Formation energy: calculated and measured

wollastonite-type CaGeO3: calculated: r²SCANh -2.535 eV/atom; DFT (PBEsol) -2.383 eV/atom; r²SCAN+rVV10 -2.566 eV/atom; hybrid DFT (HSE06) -2.397 eV/atom; r²SCAN+D3(BJ)-ATM -2.555 eV/atom; DFT (r2SCAN) -2.524 eV/atom; MACE-MPA-0 (machine-learned potential) -2.494 eV/atom; SevenNet-0 (machine-learned potential) -2.376 eV/atom | experiment: -1285.3 kJ/mol, or -2.6642 eV/atom (formation enthalpy, triclinic, 298 K); -1280 kJ/mol, or -2.66 eV/atom (formation enthalpy, 298 K, thermochemical tables)
RbH2PO4 (I-42d): calculated: DFT (PBE) -1.824 eV/atom; MACE-MPA-0 (machine-learned potential) -2.006 eV/atom; rVV10 -1.873 eV/atom; PBE+D3 -1.877 eV/atom; DFT (LDA) -2.148 eV/atom; hybrid DFT (HSE06) -1.894 eV/atom; DFT (PBEsol) -1.922 eV/atom; DFT (r2SCAN) -1.949 eV/atom | experiment: -1562.9 kJ/mol, or -2.0248 eV/atom (formation enthalpy, 298 K)
tetragonal Mn2B (I4/mcm): calculated: optB86b-vdW -0.443 eV/atom; hybrid DFT (HSE06) 0.178 eV/atom; r²SCAN0 0.239 eV/atom; optB88-vdW -0.387 eV/atom; PBE0 0.175 eV/atom; DFT (r2SCAN) -0.273 eV/atom; DFT (PBEsol) -0.443 eV/atom; DFT (PBE) -0.397 eV/atom | experiment: -91.6 kJ/mol, or -0.316 eV/atom (formation enthalpy, tetragonal, 298 K)
hexagonal Pr(OH)3: calculated: DFT (r2SCAN) -2.063 eV/atom | experiment: -1419 kJ/mol, or -2.101 eV/atom (formation enthalpy, 298 K); -1441 kJ/mol, or -2.134 eV/atom (formation enthalpy, hexagonal)
RbPO3 (P21/c): calculated: hybrid DFT (HSE06) -2.351 eV/atom; DFT (PBE) -2.249 eV/atom; r²SCAN+D3(BJ)-ATM -2.478 eV/atom; MACE-MPA-0 (machine-learned potential) -2.427 eV/atom; DFT (PBEsol) -2.327 eV/atom; r²SCAN+rVV10 -2.488 eV/atom; DFT (r2SCAN) -2.447 eV/atom | experiment: -1237 kJ/mol, or -2.565 eV/atom (formation enthalpy, 298.15 K, National Bureau of Standards evaluation of decomposition pressures)
spinel Co2TiO4 (Fd-3m): calculated: hybrid DFT (HSE06) -2.227 eV/atom; r²SCAN+rVV10 -2.085 eV/atom; DFT (r2SCAN) -2.059 eV/atom; r²SCAN+U+rVV10 -2.114 eV/atom; DFT (PBEsol) -1.728 eV/atom; r²SCAN+U -2.128 eV/atom | experiment: -1447 kJ/mol, or -2.1428 eV/atom (formation enthalpy, 298 K)
C15 GdFe2 (Fd-3m): calculated: hybrid DFT (HSE06) 0.088 eV/atom; r²SCAN+rVV10 -0.008 eV/atom; DFT (PBE) -0.071 eV/atom; DFT (LDA) -0.028 eV/atom; rev-vdW-DF2 -0.094 eV/atom; DFT (r2SCAN) 0.002 eV/atom; PBE0 0.093 eV/atom; DFT (PBEsol) -0.066 eV/atom | experiment: -34.79 kJ/mol, or -0.1202 eV/atom (formation enthalpy, 298 K, solution calorimetry in molten Al); -35 kJ/mol, or -0.12 eV per atom (formation enthalpy, at 298 K, by solution calorimetry)
KAlO2 (Pbca): calculated: DFT (r2SCAN) -2.811 eV/atom; r²SCAN+rVV10 -2.851 eV/atom; hybrid DFT (HSE06) -2.648 eV/atom | experiment: -1141 kJ/mol, or -2.956 eV/atom (formation enthalpy, 298 K)
Cs2O2 (Immm): calculated: DFT (r2SCAN) -1.144 eV/atom; hybrid DFT (HSE06) -0.967 eV/atom; DFT (PBEsol) -1.129 eV/atom; r²SCAN+rVV10 -1.225 eV/atom; MACE-MPA-0+D3(BJ) (machine-learned potential) -1.245 eV/atom | experiment: -120.5 kcal/mol, or -1.306 eV/atom (formation enthalpy); -497.87 kJ/mol, or -1.29 eV/atom (formation enthalpy, 298.15 K)
brezinaite (Cr3S4) (C2/m): calculated: DFT (r2SCAN) -1.019 eV/atom; r²SCAN+rVV10 -1.027 eV/atom; DFT (PBE) -0.708 eV/atom | experiment: -599.2 kJ/mol, or -0.8872 eV/atom (formation enthalpy, brezinaite, 298.15 K)
KFeO2 (Pbca): calculated: hybrid DFT (HSE06) -1.783 eV/atom; DFT (PBEsol) -1.536 eV/atom; DFT (PBE) -1.53 eV/atom; revPBE -1.437 eV/atom; DFT (LDA) -1.677 eV/atom; DFT (r2SCAN) -1.807 eV/atom; PBE0 -1.795 eV/atom; revPBE+D3 -1.515 eV/atom | experiment: -691 kJ/mol, or -1.79 eV/atom (formation enthalpy, 298 K, thermochemical tables)
Fe2(SO4)3 (R-3): calculated: r²SCAN+rVV10 -1.542 eV/atom; r²SCAN+U -1.604 eV/atom; DFT (PBEsol) -1.388 eV/atom; DFT (r2SCAN) -1.505 eV/atom | experiment: -2583 kJ/mol, or -1.5748 eV/atom (formation enthalpy, 298.15 K); -2580.3 kJ/mol, or -1.5731 eV/atom (formation enthalpy, hexagonal, 298 K)
tetragonal MgSiO3 garnet: calculated: DFT (r2SCAN) -2.991 eV/atom | experiment: -1516 kJ/mol, or -3.1427 eV/atom (formation enthalpy, majorite, 298 K)
Ag3Sn (Pmmn): calculated: DFT (LDA) -0.038 eV/atom; DFT (PBEsol) -0.052 eV/atom; DFT (PBE) -0.03 eV/atom; PET-OMAD-S (machine-learned potential) -0.047 eV/atom | experiment: -18.8 kJ/mol, or -0.0486 eV per atom (formation enthalpy, extrapolated from measurements at 327 to 427 K, at 298 K, by electromotive force measurements)
AuSe (C2/m): calculated: HSEsol -0.091 eV/atom; DFT (r2SCAN) -0.13 eV/atom; PBE0 -0.132 eV/atom; revTPSS 0.039 eV/atom; hybrid DFT (HSE06) -0.129 eV/atom; DFT (PBE) -0.118 eV/atom; DFT (LDA) -0.041 eV/atom; PET-OMATPES (a learned potential that was trained on r²SCAN), at its own relaxed structure and not DFT's -0.129 eV/atom | experiment: -1.9 kcal/mol, or -0.0412 eV/atom (formation enthalpy, α, 298 K); -8.361 kJ/mol, or -0.04333 eV/atom (formation enthalpy, powder, 298.15 K, EMF of solid-state galvanic cells)
Fe3Si (Fm-3m): calculated: DFT (LDA) -0.3 eV/atom; DFT (PBEsol) -0.393 eV/atom; DFT (r2SCAN) -0.202 eV/atom; LAK -0.034 eV/atom; DFT (PBE) -0.316 eV/atom; B3LYP -0.025 eV/atom; OFR2 -0.289 eV/atom; hybrid DFT (HSE06) -0.123 eV/atom | experiment: -103 kJ/mol, or -0.267 eV per atom (formation enthalpy, at 298 K, by metal solution calorimetry); -93.8 kJ/mol, or -0.243 eV/atom (formation enthalpy, 298 K); -94.1 kJ/mol, or -0.244 eV/atom (formation enthalpy, 298 K)